Simulation summary

Task: estimate the PBE+D3(BJ) result for In2 S5 Zn2 (P-3m1) (on the lattice of Zn2Ga2S5).
Answer: ⟨dNN⟩ 2.470 Å and mean bond length between the In site and its 3 nearest neighbours 2.459 Å

Q: What does DFT (PBE) give for F6 In1 Li1 Tl2 (Fm-3m) (+1% uniaxial strain along [001]) (remark: without LO-TO splitting)?
A: The highest phonon wavenumber at q = 0 (without LO–TO splitting) is 451 cm⁻¹.

Task: estimate the non-SCC DFTB (tight binding) result for alpha-quartz SiO₂ (P3₂21) (-2.4% biaxial strain in the (0001) plane).
Answer: strain-induced change in total energy 3.557 meV/atom and average in-plane stress (σxx + σyy)/2 (tensile > 0) -2.036 GPa

Task: estimate the PBE+U result for Cu2 Mg1 O6 W1 (R3).
Answer: net magnetic moment μ 0.20 μ_B/atom

Measurements on NbN (P63/mmc) find a volume of 10.55 Å³/atom (diffraction).
Task: estimate the CHGNet 0.3.0 (machine-learned potential) result for delta′-NbN (P63/mmc).
Answer: volume per atom 10.9 Å^3/atom

Q: What does DFT (r2SCAN) give for Sn3Ge2 (P4/mbm)?
A: The unit-cell parameter a is 7.977 Å, the c-axis lattice parameter is 3.769 Å, the density ρ is 6.944 g/cm3, the ⟨dNN⟩ is 3.008 Å, the minimum distance from Ge to its nearest neighbors is 2.996 Å and the maximum first-shell Ge–neighbour separation r_max is 3.289 Å.

Q: What does DFT (PBE) give for Ag3 Cl4 Li1 (C2/m)?
A: The lowest zone-centre optic mode frequency (negative when imaginary) is 39.03 cm⁻¹.

Q: What does GFN1-xTB (tight binding) give for Si2GeSn (P-4m2) (-2% biaxial strain in the (001) plane)?
A: The strain-induced change in total energy is 5.330 meV/atom and the average in-plane stress (σxx + σyy)/2 (tensile > 0) is -1.717 GPa.

In the lab, Pd (Fm-3m) shows a shear modulus of 48 GPa (polycrystal, 298 K), a Young's modulus of 123 GPa (fcc), a C11 of 227 GPa (single crystal) and a C12 of 176 GPa (fcc, 298 K).
Q: What does DFT (LDA) give for Pd (Fm-3m)?
A: The DOS within ~0.2 eV of EF is 2.069 states/eV per atom, the Fermi velocity averaged over the Fermi surface is 3.047 10⁵ m/s, the Hill-averaged shear modulus GH is 60.46 GPa, the Young's modulus (Voigt–Reuss–Hill average) is 166.6 GPa, the single-crystal elastic constant C11 is 273.9 GPa and the single-crystal elastic constant C12 is 204.1 GPa.

Q: What does MACE-MPA-0 (machine-learned potential) give for Ba1 Nb2 O6 Sr1 (P4/mmm)?
A: The volume per atom is 13.9 Å^3/atom.

Task: estimate the optB86b-vdW result for Al1 Co1 Ga1 (F-43m).
Answer: heat of formation -0.25 eV atom⁻¹

Q: What does LAK give for B1 F4 Li1 (Cmcm) (remark: doubtful)?
A: The hole conductivity effective mass (directional harmonic mean) is 6.473 m₀.

Q: What does DFT (PBEsol) give for Au1 Sb3 (I4/mmm)?
A: The density ρ is 9.708 g/cm3, the ⟨dNN⟩ is 3.093 Å, the unit-cell parameter a is 4.374 Å, the c-axis lattice parameter is 10.06 Å and the mean bond length between the Sb site and its 12 nearest neighbours is 3.252 Å.

Task: estimate the hybrid DFT (HSE06) result for B1 Na1 O2 (P2₁/c).
Answer: calculated VBM–CBM gap 5.96 eV

Task: estimate the DFT (PBE) result for Ca3Zr2O7 (I4/mmm).
Answer: conduction-band effective mass 0.55 m₀

Task: estimate the DFT (LDA) result for C1 N1 Ni2 (P4/mmm).
Answer: heat of formation 0.69 eV atom⁻¹